Computed values

| Compound | Space group | Case | Theory | Remark | Result | measured |
|---|---|---|---|---|---|---|
| SnSi2C3 | I-4m2 | - | GW (G₀W₀@PBE) | - | theoretical energy band gap 1.78 eV | - |
| Ba2SnZrO6 | P4/mmm | - | SevenNet-l3i5 (machine-learned potential) | - | elastic tensor component C44 84.89 GPa | - |
| ordered In0.5Al1.5O3 | R3 | - | DFT (PBEsol) | - | direction-averaged hole mass m_h (harmonic mean) 2.086 m0 | - |
| In6N5P | P3m1 | +0.8% biaxial strain in the (0001) plane | r2SCAN meta-GGA | - | average volume per atom 17.2 A^3/atom | - |
| W2CuAl5 | P4/mmm | -0.8% [100] uniaxial strain | r2SCAN meta-GGA | - | density of states within about 0.2 eV of the Fermi energy 0.093 states/eV per atom; strain energy E_s 0.498 meV per atom; uniaxial normal stress (compression negative) -1.459 GPa | - |
| CoFe | Pmm2 | - | DFT (PBEsol) | - | total magnetic moment per atom 2.13 μB per atom | CoFe (CuZn type, Pm-3m): saturation moment per atom = 2.35 μB (0 K, ordered state) |
| NbMo2ReS8 | P-6m2 | -1.6% biaxial strain in the (0001) plane | PBE+D3(BJ) | - | average volume per atom 17.1 A^3/atom | - |
| rock-salt ZrN | - | - | DFT (PBE) | - | density of states within about 0.2 eV of the Fermi energy 0.342 states/eV per atom; average v_F 9.963 10⁵ m/s; G_VRH 148.9 GPa; Young's modulus E in the Hill approximation 372.7 GPa; elastic tensor component C11 532.4 GPa; elastic tensor component C12 109.4 GPa | shear modulus = 160 GPa, Young's modulus = 510 GPa (fcc), C11 = 471 GPa (rock salt), C12 = 88 GPa (295 K, neutron scattering) |
| HfZr2Se6 | I4/mmm | - | MACE-MPA-0 (machine-learned potential) | - | average volume per atom 23.7 A^3/atom | - |
| Bi3V3N8 | Pm | - | vdW-DF-C09 | doubtful: it includes the strain energy of another functional's geometry | formation energy from the elements -0.30 eV per atom | - |
| PbSiC2 | P3m1 | P3m1 order with 38% unlike pairs | PET-OMat-S (machine-learned potential) | - | formation energy from the elements 0.85 eV per atom | - |
| Ru | - | biaxially strained by +2% in the (0001) plane | DFT-LDA | - | average volume per atom 13.5 A^3/atom | unstrained Ru (P63/mmc): volume = 13.57 Å³/atom (diffraction) |
| Sn4GeSiO8 | P3m1 | - | HSE06@PBE | - | theoretical direct gap E_g,dir 2.336 eV | - |
| WSTe | P63mc | - | HSEsol | - | theoretical direct gap E_g,dir 2.044 eV | - |
| Sr2TiRuO6 | P4/mmm | - | DFT (PBE) | - | lattice parameter a 3.929 Å; unit-cell parameter c 7.942 Å; D_calc 5.690 g/cm^3; mean nearest-neighbour (NN) spacing 2.121 Å | - |
| CdCoVO4 | Pmmn | - | PBE+U | - | average volume per atom 12.3 A^3/atom | - |
| Si | C2/m | (001) biaxial strain, ε_∥ = +1.6%, ε_⊥ = 0 | DFT (PBE) | - | min. optical phonon freq. at Γ (imag. as negative) 98.08 cm-1 | - |
| B2PN | P-4m2 | biaxially strained by -2.4% in the (001) plane | GFN1-xTB (tight binding) | - | direction-averaged hole mass m_h (harmonic mean) 0.383 m0; strain energy E_s 16.24 meV per atom; average in-plane stress (tensile positive) -12.71 GPa | - |
| Ba2ScNbO6 | P4/mmm | -0.5% [110] uniaxial strain | DFT (PBE) | - | average volume per atom 14.3 A^3/atom | - |
| In4NPAs2 | I-4 | - | GFN1-xTB (tight binding) | without LO-TO splitting | highest Γ-point phonon frequency 396 cm-1 | - |
| ReMoS3Se | P3m1 | external pressure of 6 GPa | PBE+D3(BJ) | - | theoretical energy band gap 0.00 eV | - |
| Sr2OCl2 | Cmmm | constrained to the Ba2OCl2 lattice | r2SCAN meta-GGA | - | conduction-band effective mass 0.43 m0 | - |
| W3MoTe8 | Pmm2 | +3% biaxial strain in the (010) plane | HSE06@PBE | - | theoretical energy band gap 0.95 eV | - |
| ordered In0.5Ga1.5O3 | Cm | biaxially strained by -1% in the (010) plane | r2SCAN meta-GGA | - | conduction-band effective mass 0.23 m0 | - |